Calculated properties

r2SCAN gives v$_\text{Ru}$[0] (site 4 of 4) in TaRu$_{2}$RhAl$_{2}$ (#99) (48-site supercell) an electronic DOS in a window of about ±0.4 eV centered on the Fermi energy of 0.493 states/eV per atom.
LDA gives a (10-10) film of CsBr (about 13 Å thick, with Tl for the outermost Cs) an electron affinity χ of 2.42 eV.
AK13 gives a neutral P vacancy (site 7 of 7) in In5GaAlP7 (R3m) (42-atom cell) a largest local spin magnetic moment μ$_{spin}$ of 0.172 Bohr magnetons.
LDA gives ZrTi$_{2}$N$_{3}$ (#164) an electronic DOS in a window of about ±0.4 eV centered on the Fermi energy of 0.383 states/eV per atom.
WC gives Ag$_\text{Sn}$ (3-fold site) in Sn$_{2}$Ge$_{4}$SeTe$_{5}$ (#156) (1 in every 6 substituted) (remark: doubtful: it includes the strain energy of another functional's geometry) a ΔE$_{sub}$ of 0.84 eV.
PBEsol predicts that a (001) slab of TiPt$_{2}$Zn$_{2}$ (#12) (4.4 Å thick layer) has a surface energy per unit area of 1.60 J m-2.
SevenNet-0 (machine-learned potential) gives v$_\text{Au}$[0] (site 1 of 7) in Au$_{13}$Ag$_{3}$ (#38) (32-atom supercell, Au-rich conditions) a defect formation energy of 0.49 eV.
PBEsol gives Fe substituting for Ni (site 3 of 4) in Pt3Ni4 (R3m) (25% Fe) a cell length a of 2.660 Å, a c-axis lattice parameter of 44.03 Å, a mean distance between the dopant and its 12 nearest neighbours of 2.551 Å and a lattice volume change on a per-atom basis of 0.897 %.
r2SCAN gives Mg$_{4}$IrNiIn$_{2}$ (#187) a formation energy from the elements of -0.26 eV atom⁻¹.
optPBE-vdW gives Ta$_\text{Ti}$ in L12 TiAl$_{3}$ (1 in every 8 substituted) an electronic DOS in a window of about ±0.4 eV centered on the Fermi energy of 0.569 states/eV per atom.
SevenNet-0 (machine-learned potential) gives Ta4Co5 (I4/mmm) a C44 of 61.73 GPa, a Poisson's ratio (Hill) of 0.389, a longitudinal wave speed c$_{L}$ in a polycrystal of 4.723 km s⁻¹, a shear sound speed (polycrystalline) of 2.013 km s⁻¹ and a Debye temperature Θ$_{D}$ from the average sound velocity of 284.0 K.
SevenNet-0 (machine-learned potential) gives SrCaCoMoO$_{6}$ (#82) an ω$_{max}$(Γ) of the simulation cell of 734.4 cm⁻¹.
HSE06 predicts that GaTaO4 (Pnc2) has a theoretical largest gap near E$_{F}$ of 5.074 eV and a theoretical gap between the highest occupied and lowest unoccupied levels of 5.074 eV. Measurements on GaTaO4 (P2/c) find a band gap of 4.61 eV (powder, diffuse reflectance).
PBEsol gives O$_\text{i}$[0] in Ti$_{5}$Sn$_{3}$O (#193) (36-site supercell) an electronic DOS in a window of about ±0.4 eV centered on the Fermi energy of 0.661 states/eV per atom.
r2SCAN gives a (101) slab of Mg$_{4}$Au$_{5}$Al (#123) (12.7 Å thick layer) an average nearest-neighbor distance ⟨d$_{NN}$⟩ of 2.731 Å, a film thickness (nucleus to nucleus) of 11.98 Å and a closest atom–atom distance of 2.573 Å.
HSEsol gives a (100) slab of ScPtCu (#107) (8.4 Å thick layer) an E$_{vac}$ − E$_{F}$ of 3.89 eV.
BEEF-vdW gives a (010) slab of HfZrCoSi$_{2}$ (#12) (3.8 Å thick layer) an electronic DOS in a window of about ±0.2 eV centered on the Fermi energy of 1.062 states/eV per atom.
r2SCAN+SOC predicts that PtCuGa$_{4}$ (#123) (remark: doubtful: it includes the strain energy of another functional's geometry) has a formation energy from the elements of -0.36 eV atom⁻¹.
r2SCAN+SOC gives Pt$_{3}$Cu$_{16}$Au$_{2}$Zn$_{3}$ (#1) (pair in the close arrangement) (remark: doubtful: it includes the strain energy of another functional's geometry) a binding energy E$_{b}$ of the defect pair (negative for attraction) of 0.049 eV.
HSE06 gives a (100) slab of KFeAgF$_{6}$ (#5) (11.8 Å thick layer) an ionization potential (IP) of 8.84 eV.
PBEsol predicts that a (110) thin film of Sc$_{3}$RuAg$_{2}$ (slab thickness of about 9 Å, indexed in the ordered cell, Ag atoms nearest the surface replaced with Mg) has a theoretical band-gap energy of 0.00 eV.
HSEsol+SOC predicts that Zr$_{2}$Pt$_{3}$Se$_{10}$ (#12) has a theoretical smallest direct gap of 0.955 eV.
PBEsol gives Ni2AgAl3 (P3m1) a lowest optical phonon frequency at Γ (imaginary shown as negative) of 57.22 cm⁻¹.
PBEsol predicts that rock-salt PuSb has a cell length a of 6.156 Å, a mass density of 10.42 g/cc, an average nearest-neighbor distance ⟨d$_{NN}$⟩ of 3.078 Å and a closest atom–atom distance of 3.078 Å. As measured, it has a = 6.24 Å (300 K) and a density of 9.86 g/cm³ (fcc).